Calculated properties

Within r²SCAN, Sr2ZnSi (P2_1/m) is found to have a plasma energy ħω_p of 0.58 eV, a √⟨v_F²⟩ of 2.03 ×10⁵ m/s, a figure of merit ρ0λ of 359 ×10⁻¹⁶ Ω m², a lowest plasma frequency ωp of 0.37 eV, a plasma frequency along the direction where it is highest of 0.70 eV and a ρλ product along the best axis of 262 ×10⁻¹⁶ Ω m². Within r²SCAN, VAgGa (P4/nmm) is found to have a plasma energy ħω_p of 3.53 eV, a √⟨v_F²⟩ of 3.94 ×10⁵ m/s, a figure of merit ρ0λ of 18.8 ×10⁻¹⁶ Ω m², a lowest plasma frequency ωp of 0.55 eV, a plasma frequency along the direction where it is highest of 4.31 eV and a ρλ product along the best axis of 12.7 ×10⁻¹⁶ Ω m². CaYMg2 (Fm-3m) was studied in r²SCAN, where its plasma energy ħω_p equals 4.43 eV, its √⟨v_F²⟩ equals 5.41 ×10⁵ m/s and its figure of merit ρ0λ equals 14.3 ×10⁻¹⁶ Ω m². Within r²SCAN, Zr5TiZn4 (P4/mmm) is found to have a plasma energy ħω_p of 2.24 eV, a √⟨v_F²⟩ of 2.48 ×10⁵ m/s, a figure of merit ρ0λ of 26.3 ×10⁻¹⁶ Ω m², a lowest plasma frequency ωp of 1.83 eV, a plasma frequency along the direction where it is highest of 2.42 eV and a ρλ product along the best axis of 22.7 ×10⁻¹⁶ Ω m². Within r²SCAN, La6Mg3Zn (P2_1/m) is found to have a plasma energy ħω_p of 1.57 eV, a √⟨v_F²⟩ of 1.74 ×10⁵ m/s, a figure of merit ρ0λ of 37.9 ×10⁻¹⁶ Ω m², a lowest plasma frequency ωp of 1.34 eV, a plasma frequency along the direction where it is highest of 1.88 eV and a ρλ product along the best axis of 27.7 ×10⁻¹⁶ Ω m². Within r²SCAN, Ba2Pd3Ga5 (Ibam) is found to have a plasma energy ħω_p of 2.86 eV, a √⟨v_F²⟩ of 4.03 ×10⁵ m/s, a figure of merit ρ0λ of 26.4 ×10⁻¹⁶ Ω m², a lowest plasma frequency ωp of 2.14 eV, a plasma frequency along the direction where it is highest of 3.49 eV and a ρλ product along the best axis of 18.0 ×10⁻¹⁶ Ω m². Within r²SCAN+rVV10, Sr8ZnBi5 (I-4) is found to have a plasma energy ħω_p of 0.75 eV, a √⟨v_F²⟩ of 2.55 ×10⁵ m/s, a figure of merit ρ0λ of 262 ×10⁻¹⁶ Ω m², a lowest plasma frequency ωp of 0.74 eV, a plasma frequency along the direction where it is highest of 0.78 eV and a ρλ product along the best axis of 250 ×10⁻¹⁶ Ω m². BaMgIn2Ge (Imm2) was studied in r²SCAN, where its plasma energy ħω_p equals 2.49 eV, its √⟨v_F²⟩ equals 5.01 ×10⁵ m/s, its figure of merit ρ0λ equals 42.7 ×10⁻¹⁶ Ω m², its lowest plasma frequency ωp equals 2.08 eV, its plasma frequency along the direction where it is highest equals 2.79 eV and its ρλ product along the best axis equals 35.1 ×10⁻¹⁶ Ω m². Experimentally, Ni (Fm-3m) has a plasma energy of 4.9 eV and a product of resistivity and mean free path of 18.3 10⁻¹⁶ Ω m² (film, 295 K, by Fuchs' model, Fuchs-Sondheimer fit of resistivity against thickness). Within r²SCAN, Ni (R-3m) is found to have a plasma energy ħω_p of 6.77 eV, a √⟨v_F²⟩ of 4.71 ×10⁵ m/s, a figure of merit ρ0λ of 6.22 ×10⁻¹⁶ Ω m², a lowest plasma frequency ωp of 6.00 eV, a plasma frequency along the direction where it is highest of 7.13 eV and a ρλ product along the best axis of 5.37 ×10⁻¹⁶ Ω m². Within r²SCAN, TiMnIr2 (Fm-3m) is found to have a plasma energy ħω_p of 2.57 eV, a √⟨v_F²⟩ of 5.74 ×10⁵ m/s, a figure of merit ρ0λ of 46.3 ×10⁻¹⁶ Ω m² and a current spin polarization of 48 %. Within r²SCAN, La4NiSn2 (P21/m) is found to have a plasma energy ħω_p of 1.58 eV, a √⟨v_F²⟩ of 2.30 ×10⁵ m/s, a figure of merit ρ0λ of 49.0 ×10⁻¹⁶ Ω m², a lowest plasma frequency ωp of 1.38 eV, a plasma frequency along the direction where it is highest of 1.79 eV and a ρλ product along the best axis of 39.0 ×10⁻¹⁶ Ω m². Within r²SCAN+rVV10, InZrTe2 (P-3m1) is found to have a plasma energy ħω_p of 3.64 eV, a √⟨v_F²⟩ of 6.04 ×10⁵ m/s, a figure of merit ρ0λ of 23.1 ×10⁻¹⁶ Ω m², a lowest plasma frequency ωp of 2.84 eV, a plasma frequency along the direction where it is highest of 3.98 eV and a ρλ product along the best axis of 19.2 ×10⁻¹⁶ Ω m². La7Y2 (P-62m) was studied in r²SCAN, where its plasma energy ħω_p equals 2.01 eV, its √⟨v_F²⟩ equals 2.10 ×10⁵ m/s, its figure of merit ρ0λ equals 28.2 ×10⁻¹⁶ Ω m², its lowest plasma frequency ωp equals 1.56 eV, its plasma frequency along the direction where it is highest equals 2.69 eV and its ρλ product along the best axis equals 16.8 ×10⁻¹⁶ Ω m². Within r²SCAN, Ag3(PO4)2 (P-1) is found to have a plasma energy ħω_p of 0.29 eV, a √⟨v_F²⟩ of 0.88 ×10⁵ m/s, a figure of merit ρ0λ of 581 ×10⁻¹⁶ Ω m², a lowest plasma frequency ωp of 0.17 eV, a plasma frequency along the direction where it is highest of 0.41 eV and a ρλ product along the best axis of 324 ×10⁻¹⁶ Ω m². Sr2Rh4Ga3Sn (P-4m2) was studied in r²SCAN, where its plasma energy ħω_p equals 3.82 eV, its √⟨v_F²⟩ equals 4.71 ×10⁵ m/s, its figure of merit ρ0λ equals 17.0 ×10⁻¹⁶ Ω m², its lowest plasma frequency ωp equals 2.72 eV, its plasma frequency along the direction where it is highest equals 4.26 eV and its ρλ product along the best axis equals 13.8 ×10⁻¹⁶ Ω m². Within r²SCAN, Cu2RuGa (P4/mmm) is found to have a plasma energy ħω_p of 4.53 eV, a √⟨v_F²⟩ of 5.28 ×10⁵ m/s, a figure of merit ρ0λ of 14.3 ×10⁻¹⁶ Ω m², a lowest plasma frequency ωp of 4.16 eV, a plasma frequency along the direction where it is highest of 4.70 eV and a ρλ product along the best axis of 13.7 ×10⁻¹⁶ Ω m². La3CSb (Pm-3m) was studied in r²SCAN+rVV10, where its plasma energy ħω_p equals 4.25 eV, its √⟨v_F²⟩ equals 5.20 ×10⁵ m/s and its figure of merit ρ0λ equals 14.5 ×10⁻¹⁶ Ω m². Within r²SCAN+rVV10, LaZnSb (P3m1) is found to have a plasma energy ħω_p of 0.70 eV, a √⟨v_F²⟩ of 4.53 ×10⁵ m/s, a figure of merit ρ0λ of 513 ×10⁻¹⁶ Ω m², a lowest plasma frequency ωp of 0.36 eV, a plasma frequency along the direction where it is highest of 0.82 eV and a ρλ product along the best axis of 390 ×10⁻¹⁶ Ω m². Mn2RhIr9 (P4/mmm) was studied in r²SCAN, where its plasma energy ħω_p equals 4.69 eV, its √⟨v_F²⟩ equals 3.63 ×10⁵ m/s, its figure of merit ρ0λ equals 8.97 ×10⁻¹⁶ Ω m², its lowest plasma frequency ωp equals 3.46 eV, its plasma frequency along the direction where it is highest equals 5.20 eV and its ρλ product along the best axis equals 7.52 ×10⁻¹⁶ Ω m². NbCoZn (P-62m) was studied in r²SCAN, where its plasma energy ħω_p equals 2.01 eV, its √⟨v_F²⟩ equals 2.35 ×10⁵ m/s, its figure of merit ρ0λ equals 31.2 ×10⁻¹⁶ Ω m², its lowest plasma frequency ωp equals 1.94 eV, its plasma frequency along the direction where it is highest equals 2.14 eV and its ρλ product along the best axis equals 27.7 ×10⁻¹⁶ Ω m². Within r²SCAN, BaSr3Al8 (P3m1) is found to have a plasma energy ħω_p of 4.05 eV, a √⟨v_F²⟩ of 5.80 ×10⁵ m/s, a figure of merit ρ0λ of 18.6 ×10⁻¹⁶ Ω m², a lowest plasma frequency ωp of 3.53 eV, a plasma frequency along the direction where it is highest of 4.28 eV and a ρλ product along the best axis of 16.7 ×10⁻¹⁶ Ω m². Y2Ni2Pd (Immm) was studied in r²SCAN, where its plasma energy ħω_p equals 3.92 eV, its √⟨v_F²⟩ equals 3.62 ×10⁵ m/s, its figure of merit ρ0λ equals 12.8 ×10⁻¹⁶ Ω m², its lowest plasma frequency ωp equals 3.42 eV, its plasma frequency along the direction where it is highest equals 4.27 eV and its ρλ product along the best axis equals 10.7 ×10⁻¹⁶ Ω m². Within r²SCAN, Ag4AuF (P4/mmm) is found to have a plasma energy ħω_p of 6.23 eV, a √⟨v_F²⟩ of 10.9 ×10⁵ m/s, a figure of merit ρ0λ of 14.6 ×10⁻¹⁶ Ω m², a lowest plasma frequency ωp of 2.79 eV, a plasma frequency along the direction where it is highest of 7.37 eV and a ρλ product along the best axis of 10.6 ×10⁻¹⁶ Ω m². TiNb2Ir (Ama2) was studied in r²SCAN, where its plasma energy ħω_p equals 4.11 eV, its √⟨v_F²⟩ equals 3.85 ×10⁵ m/s, its figure of merit ρ0λ equals 11.9 ×10⁻¹⁶ Ω m², its lowest plasma frequency ωp equals 3.94 eV, its plasma frequency along the direction where it is highest equals 4.29 eV and its ρλ product along the best axis equals 10.8 ×10⁻¹⁶ Ω m². Within r²SCAN, Hf2PtZn (Amm2) is found to have a plasma energy ħω_p of 3.86 eV, a √⟨v_F²⟩ of 3.88 ×10⁵ m/s, a figure of merit ρ0λ of 13.6 ×10⁻¹⁶ Ω m², a lowest plasma frequency ωp of 3.19 eV, a plasma frequency along the direction where it is highest of 4.66 eV and a ρλ product along the best axis of 10.8 ×10⁻¹⁶ Ω m². Within r²SCAN, Ba2Au4Ga3Sn (P-4m2) is found to have a plasma energy ħω_p of 4.36 eV, a √⟨v_F²⟩ of 5.51 ×10⁵ m/s, a figure of merit ρ0λ of 16.0 ×10⁻¹⁶ Ω m², a lowest plasma frequency ωp of 3.04 eV, a plasma frequency along the direction where it is highest of 4.89 eV and a ρλ product along the best axis of 12.4 ×10⁻¹⁶ Ω m². Sc5MgNi4 (P4/mmm) was studied in r²SCAN, where its plasma energy ħω_p equals 5.07 eV, its √⟨v_F²⟩ equals 5.01 ×10⁵ m/s, its figure of merit ρ0λ equals 10.0 ×10⁻¹⁶ Ω m², its lowest plasma frequency ωp equals 4.71 eV, its plasma frequency along the direction where it is highest equals 5.24 eV and its ρλ product along the best axis equals 9.33 ×10⁻¹⁶ Ω m². LaCuGeN (P4/nmm) was studied in r²SCAN, where its plasma energy ħω_p equals 4.25 eV, its √⟨v_F²⟩ equals 7.43 ×10⁵ m/s, its figure of merit ρ0λ equals 21.7 ×10⁻¹⁶ Ω m², its lowest plasma frequency ωp equals 2.09 eV, its plasma frequency along the direction where it is highest equals 4.99 eV and its ρλ product along the best axis equals 16.5 ×10⁻¹⁶ Ω m². Ag3Au3Sn2 (C2/m) was studied in r²SCAN, where its plasma energy ħω_p equals 6.55 eV, its √⟨v_F²⟩ equals 10.4 ×10⁵ m/s, its figure of merit ρ0λ equals 12.4 ×10⁻¹⁶ Ω m², its lowest plasma frequency ωp equals 6.37 eV, its plasma frequency along the direction where it is highest equals 6.78 eV and its ρλ product along the best axis equals 11.8 ×10⁻¹⁶ Ω m². BaAg3Cd2 (P6/mmm) was studied in r²SCAN, where its plasma energy ħω_p equals 5.25 eV, its √⟨v_F²⟩ equals 8.17 ×10⁵ m/s, its figure of merit ρ0λ equals 15.5 ×10⁻¹⁶ Ω m², its lowest plasma frequency ωp equals 4.23 eV, its plasma frequency along the direction where it is highest equals 6.84 eV and its ρλ product along the best axis equals 9.86 ×10⁻¹⁶ Ω m². Within r²SCAN+rVV10, Y6Si2Te3S (C2/m) is found to have a plasma energy ħω_p of 3.48 eV, a √⟨v_F²⟩ of 6.20 ×10⁵ m/s, a figure of merit ρ0λ of 26.2 ×10⁻¹⁶ Ω m², a lowest plasma frequency ωp of 2.65 eV, a plasma frequency along the direction where it is highest of 3.91 eV and a ρλ product along the best axis of 20.4 ×10⁻¹⁶ Ω m². Within r²SCAN, Sc3Rh7P4 (C2/m) is found to have a plasma energy ħω_p of 2.88 eV, a √⟨v_F²⟩ of 2.92 ×10⁵ m/s, a figure of merit ρ0λ of 19.1 ×10⁻¹⁶ Ω m², a lowest plasma frequency ωp of 2.34 eV, a plasma frequency along the direction where it is highest of 3.41 eV and a ρλ product along the best axis of 14.6 ×10⁻¹⁶ Ω m².